Computed values

ordered SnS₀.₅Se₀.₅ (R-3m); PBEsol; elastic constant C44 50.88 GPa; Poisson's ratio (Voigt–Reuss–Hill average) 0.273; aggregate compressional wave velocity VP 4.134 km/s; vt (polycrystal) 2.312 km/s; θD from elastic constants 262.1 K
ordered Zn₀.₂₅Hg₀.₇₅Se₀.₂₅Te₀.₇₅ (P4/mmm); MACE-MPA-0 (machine-learned potential); elastic constant C44 13.97 GPa
Hg₆S₂Se₃Te (P3m1); Stillinger-Weber (force field); elastic constant C44 17.36 GPa; Poisson's ratio (Voigt–Reuss–Hill average) 0.346; aggregate compressional wave velocity VP 3.101 km/s; vt (polycrystal) 1.504 km/s; θD from elastic constants 165.9 K
YLu2AlN4 (R3m); SevenNet-l3i5 (machine-learned potential); elastic constant C44 105.3 GPa; Poisson's ratio (Voigt–Reuss–Hill average) 0.283; aggregate compressional wave velocity VP 5.889 km/s; vt (polycrystal) 3.242 km/s; θD from elastic constants 463.1 K
YGaGe (P-62m); PET-OMAD-S (machine-learned potential); elastic constant C44 37.78 GPa
Pd₂InSn (P4/mmm); PET-OMat-S (machine-learned potential); elastic constant C44 22.43 GPa; Poisson's ratio (Voigt–Reuss–Hill average) 0.415; aggregate compressional wave velocity VP 3.526 km/s; vt (polycrystal) 1.346 km/s; θD from elastic constants 171.7 K
Pd (Fm-3m); PBE; elastic constant C44 63.80 GPa; Poisson's ratio (Voigt–Reuss–Hill average) 0.381; aggregate compressional wave velocity VP 4.431 km/s; vt (polycrystal) 1.943 km/s; θD from elastic constants 263.1 K; vs experiment: C44 = 71.37 GPa (single crystal, 293 K, ultrasonic), Poisson's ratio = 0.394 (fcc), longitudinal speed of sound = 4.68 km/s (polycrystal), transverse speed of sound = 1932 m/s (polycrystal, 293 K), Debye temperature = 275 K
Li2CdSiTe4 (I-4); PET-OMAD-S (machine-learned potential); elastic constant C44 16.62 GPa
W4Ti (R-3m); EAM (force field); elastic constant C44 117.4 GPa
Zr₁₀Pb₇ (P-31m); PET-OMat-S (machine-learned potential); elastic constant C44 44.82 GPa; Poisson's ratio (Voigt–Reuss–Hill average) 0.275; aggregate compressional wave velocity VP 4.096 km/s; vt (polycrystal) 2.282 km/s; θD from elastic constants 262.8 K
ordered AlTe₀.₃₇₅Se₀.₃₇₅S₀.₂₅ (P3m1); MACE-MPA-0+D3(BJ) (machine-learned potential); elastic constant C44 10.15 GPa
chalcopyrite CdSnSb₂; PBE; elastic constant C44 22.07 GPa; Poisson's ratio (Voigt–Reuss–Hill average) 0.298; aggregate compressional wave velocity VP 3.309 km/s; vt (polycrystal) 1.776 km/s; θD from elastic constants 177.8 K
MnInO₃ (R3m); CHGNet 0.3.0 (machine-learned potential) (remark: not the ground state); elastic constant C44 53.25 GPa; Poisson's ratio (Voigt–Reuss–Hill average) 0.353; aggregate compressional wave velocity VP 5.762 km/s; vt (polycrystal) 2.749 km/s; θD from elastic constants 399.5 K
WMo₂N₃ (P-3m1); PET-MAD-S 1.6 (machine-learned potential); elastic constant C44 238.5 GPa; Poisson's ratio (Voigt–Reuss–Hill average) 0.260; aggregate compressional wave velocity VP 6.852 km/s; vt (polycrystal) 3.905 km/s; θD from elastic constants 600.0 K
Ga₅AlAs₅Sb (P3m1); GFN1-xTB (tight binding); elastic constant C44 21.35 GPa
Mg4SnSe4Te (R3m); PET-OMat-S (machine-learned potential); elastic constant C44 35.16 GPa; Poisson's ratio (Voigt–Reuss–Hill average) 0.244; aggregate compressional wave velocity VP 4.566 km/s; vt (polycrystal) 2.656 km/s; θD from elastic constants 306.9 K
PtNiSi₄ (R-3m); PET-OMat-S (machine-learned potential); elastic constant C44 19.22 GPa
LaYCu₂Sb₄ (P4mm); SevenNet-l3i5 (machine-learned potential); elastic constant C44 24.20 GPa
ZrWMo4N6 (P3m1); PET-MAD-S 1.6 (machine-learned potential); elastic constant C44 235.4 GPa; Poisson's ratio (Voigt–Reuss–Hill average) 0.257; aggregate compressional wave velocity VP 7.267 km/s; vt (polycrystal) 4.158 km/s; θD from elastic constants 630.8 K
TiFePdSi₂ (I-4m2); PET-OMat-S (machine-learned potential); elastic constant C44 52.56 GPa; Poisson's ratio (Voigt–Reuss–Hill average) 0.342; aggregate compressional wave velocity VP 6.204 km/s; vt (polycrystal) 3.042 km/s; θD from elastic constants 419.9 K
B1 HfN; r²SCAN; elastic constant C44 127.4 GPa; Poisson's ratio (Voigt–Reuss–Hill average) 0.258; aggregate compressional wave velocity VP 6.092 km/s; vt (polycrystal) 3.479 km/s; θD from elastic constants 510.3 K; vs experiment: C44 = 150 GPa (rock salt), Poisson's ratio = 0.25 (cubic), Debye temperature = 421 K (B1, calorimetric, computed per mole of metal atoms, not per mole of all atoms, low-temperature specific heat)
CsCd₄P₃ (R-3m); LDA; elastic constant C44 27.47 GPa; Poisson's ratio (Voigt–Reuss–Hill average) 0.299; aggregate compressional wave velocity VP 3.977 km/s; vt (polycrystal) 2.131 km/s; θD from elastic constants 245.4 K
PbGeBr₆ (P312); SevenNet-l3i5+D3(BJ) (machine-learned potential); elastic constant C44 2.19 GPa; Poisson's ratio (Voigt–Reuss–Hill average) 0.375
LiPd₄HgAl₂ (R-3m); PET-OMat-S (machine-learned potential); elastic constant C44 38.62 GPa
Co2Ni3Si10 (R-3m); PET-OMat-S (machine-learned potential); elastic constant C44 45.20 GPa; Poisson's ratio (Voigt–Reuss–Hill average) 0.353; aggregate compressional wave velocity VP 6.632 km/s; vt (polycrystal) 3.158 km/s; θD from elastic constants 449.7 K
Li₄MoO₄ (I4/m); MACE-MPA-0 (machine-learned potential); elastic constant C44 27.49 GPa; Poisson's ratio (Voigt–Reuss–Hill average) 0.310; aggregate compressional wave velocity VP 6.581 km/s; vt (polycrystal) 3.454 km/s; θD from elastic constants 512.5 K
Al₆PAs₅ (P3m1); GFN1-xTB (tight binding); elastic constant C44 25.54 GPa; Poisson's ratio (Voigt–Reuss–Hill average) 0.312; Vickers hardness (empirical model) 4.429 GPa; aggregate compressional wave velocity VP 5.437 km/s; vt (polycrystal) 2.840 km/s; θD from elastic constants 339.7 K
BaSrPb2O6 (P4/mmm); MACE-MPA-0 (machine-learned potential); elastic constant C44 38.46 GPa; Poisson's ratio (Voigt–Reuss–Hill average) 0.287; aggregate compressional wave velocity VP 4.810 km/s; vt (polycrystal) 2.628 km/s; θD from elastic constants 345.6 K
GeAs₂STe₃ (R3m); LDA; elastic constant C44 33.97 GPa; Poisson's ratio (Voigt–Reuss–Hill average) 0.254; aggregate compressional wave velocity VP 3.721 km/s; vt (polycrystal) 2.136 km/s; θD from elastic constants 243.3 K
ordered Cd₀.₅Hg₀.₅Te (P3m1); PET-OMat-S+D3(BJ) (machine-learned potential); elastic constant C44 10.62 GPa; Poisson's ratio (Voigt–Reuss–Hill average) 0.359; aggregate compressional wave velocity VP 2.910 km/s; vt (polycrystal) 1.363 km/s; θD from elastic constants 139.7 K
ordered InP₀.₂₅As₀.₇₅ (I-42m); GFN1-xTB (tight binding); elastic constant C44 21.08 GPa; Poisson's ratio (Voigt–Reuss–Hill average) 0.368; Vickers hardness (empirical model) 2.455 GPa; aggregate compressional wave velocity VP 3.807 km/s; vt (polycrystal) 1.740 km/s; θD from elastic constants 193.1 K
LaRe₃Si₂ (P6/mmm); SevenNet-l3i5 (machine-learned potential) (remark: doubtful: it relaxed to a cell whose proportions differ from the given one's by over 8%); elastic constant C44 49.79 GPa